Calculated properties

[GGA-PBE] SrFe2P2 (I4/mmm, no. 139) (remark: doubtful: it includes the strain energy of another functional's geometry): formation energy = -0.75 eV/atom
[LDA] NiSi2 (Fm-3m): average DOS within approximately ±0.2 eV of the Fermi level = 0.293 states/eV per atom, average electron speed at the Fermi level = 6.700 10⁵ m/s, VRH shear modulus G = 54.33 GPa, VRH Young's modulus = 146.8 GPa, stiffness matrix element C11 = 206.4 GPa, stiffness matrix element C12 = 143.6 GPa
[LDA] C40 chromium disilicide, [0001] axis strained by +2.4%, remaining dimensions unchanged: calculated minimum direct band gap = 0.539 eV; vs expt.: unstrained CrSi2 (P6222): smallest direct gap 0.67 eV (optical absorption)
[GGA-PBEsol] MnFe2Pd4Ni5 (Pmm2, no. 25), under biaxial strain of +1.2% in the (100) plane: longest Mn–neighbour distance in the first coordination sphere = 2.795 angstrom, relative change in the (100) interplanar spacing = -1.392 %
[HSE06@PBE] baddeleyite (zirconia): calculated band gap = 5.70 eV; vs expt.: band gap 5.5 eV
[GGA-PBE] TaNbV (Imma, no. 74), (001) in-plane biaxial strain of -2.25%, no out-of-plane cell relaxation: average DOS within approximately ±0.2 eV of the Fermi level = 0.928 states/eV per atom, E_strained − E_unstrained = 24.04 meV/atom, mean in-plane stress σ_∥ (positive = tensile) = -10.47 GPa
[optB88-vdW] InAl5N5Sb (P3m1, no. 156): average volume per atom = 14.3 Å³ per atom
[PBE+U] cubic PbTiO3 (Pm-3m), started as Pm-3m: relative energy E_rel (reference: P4mm structure) = 33.47 meV/atom
[GGA-PBE] Pb2ZrGeO6 (Amm2), -3.6% biaxial strain in the (100) plane, other dimensions held: calculated minimum direct band gap = 2.445 eV
[GGA-PBE] Sb4SeTe5, 2D form, both in-plane lattice constants changed by +0.5% (remark: without LO-TO splitting): highest optical phonon frequency at Γ = 173 cm-1
[r²SCAN] Ag2CdSnO4 (P4mm, no. 99): average DOS within approximately ±0.2 eV of the Fermi level = 0.306 states/eV per atom
[GGA-PBEsol] MgZn5S6 (R3, no. 146): density = 3.799 g/cm³, average nearest-neighbour interatomic distance = 2.330 angstrom, lattice parameter a = 6.623 angstrom, c = 18.76 angstrom, ⟨d⟩ from the S site to its 4 NNs = 2.344 angstrom